DFT results

| crystal | symmetry | case | theory | remark | result | measured |
|---|---|---|---|---|---|---|
| Li2CuAgO4 | Pmm2 | - | DFT-PBEsol | - | V/N 11.3 Å³ per atom | - |
| Sc2V2O7 | C2/m | - | DFT-HSE06 | - | magnetic moment per atom 0.18 μ_B/atom | - |
| Cr4AlTe8 | F-43m | - | DFT-PBEsol | - | formation enthalpy -0.16 eV atom⁻¹ | - |
| ScZrIn | - | (100)-oriented slab, about 8 Å thick | DFT-HSE06 | - | computed E_gap 0.00 eV | - |
| Ti2AgAl3 | R-3m | aluminum-site silicon (Si_Al), 1 in 12 | DFT (LDA) | - | DOS near E_F (about ±0.4 eV) 0.862 states/eV per atom; largest atomic spin magnetic moment 0.000 Bohr magnetons | - |
| karrooite (MgTi2O5) | Cmcm | - | PBEsol+DMFT | - | largest screened d-shell local moment in the paramagnetic phase 0.045 Bohr magnetons; largest instantaneous d-shell moment m_inst 1.166 Bohr magnetons | - |
| HfPtSe2Te2 | Cm | sheet, 2 layers | rVV10 | - | cleaving energy 0.45 J/m2 | - |
| NpS2 | P4/nmm | (001) slab, 22.4 Å film | DFT (LDA) | - | magnetic moment per atom 1.16 μ_B/atom | - |
| NbNi8 | I4/mmm | - | DFT-PBEsol | - | frequency of the lowest Γ-point optical mode (negative values denote imaginary frequencies) 167.1 cm^-1 | - |
| Ti3Ir | Immm | (010) slab, 8.8 Å film | DFT (LDA) | - | computed E_gap 0.00 eV | bulk Ti3Ir (Pm-3n): band gap 0 eV (a metal, no gap) |
| Rb2MgMnF6 | P4/mmm | - | DFT-PBEsol | not the ground state | magnetic moment per atom 0.50 μ_B/atom | - |
| red lead (Pb3O4) | - | lead-site cadmium (Cd_Pb) (6-fold site), 1 in 12 | DFT-PBEsol | doubtful | energy of substitution 2.00 eV | - |
| Sc2CuAl | P4/mmm | scandium-site zirconium (Zr_Sc), 6.25% Zr | DFT-PBEsol | - | DOS near E_F (about ±0.4 eV) 0.734 states/eV per atom | - |
| Au5BiS4 | P-1 | - | DFT-PBEsol | without LO-TO splitting | highest optical phonon frequency at Γ 360 cm^-1 | - |
| Zr6C5O | C2/m | (010) surface, 14.8 Å film | TM | - | E_vac − E_F 3.49 eV | - |
| Cr4TiSe8 | P-3m1 | Te substituting for Se (4-fold site), 1 in 16 | DFT (LDA) | - | DOS near E_F (about ±0.4 eV) 0.512 states/eV per atom; spin polarization near the Fermi level 61.16 %; total magnetic moment per cell 23.01 Bohr magnetons; largest atomic spin magnetic moment 3.288 Bohr magnetons | - |
| Y4Au3Zn | P4/mmm | - | vdW-DF-cx | doubtful: it includes the strain energy of another functional's geometry | formation enthalpy -0.76 eV atom⁻¹ | - |
| LaNiCu2 | R3m | neutral Cu-on-Ni antisite, 32-atom cell | DFT-r2SCAN | - | average outward displacement of the defect's nearest neighbors 0.023 angstrom; largest atomic shift in the host crystal 0.049 angstrom | - |
| Sn3S4Se2 | R3 | isolated sheet, 1 layer | rVV10 | doubtful | valence band maximum below the vacuum level 6.41 eV | - |
| Ga5AlN5As | P3 | - | DFT-PBEsol | - | energy at which optical absorption first reaches 10 per micrometre 3.176 eV; R(589 nm) 24.31 %; real part of the complex refractive index at 589 nm 2.940; optical constant k at λ = 589 nm 0.115; real part of the complex refractive index at 193 nm 2.401; optical constant k at λ = 193 nm 1.805 | - |
| Cu2InSe2S | Cc | neutral S-on-Se antisite (next to 2 Cu and 2 In), 36-atom cell | DFT (LDA) | - | DOS near E_F (about ±0.4 eV) 0.474 states/eV per atom | - |
| Ca2Au4AgGa3 | P-4m2 | neutral vacant gallium site (Va_Ga) (8-fold site), 30-atom cell, from the pure elements | DFT-PBEsol | - | energy of formation 1.38 eV | - |
| HfGeN2O | Cc | (010) slab, 12.3 Å film | DFT (LDA) | - | valence band maximum below the vacuum level 4.89 eV | - |
| LaCrF6 | Fm-3m | (001) slab, 4.2 Å film | DFT-HSE06 | - | valence band maximum below the vacuum level 7.45 eV | - |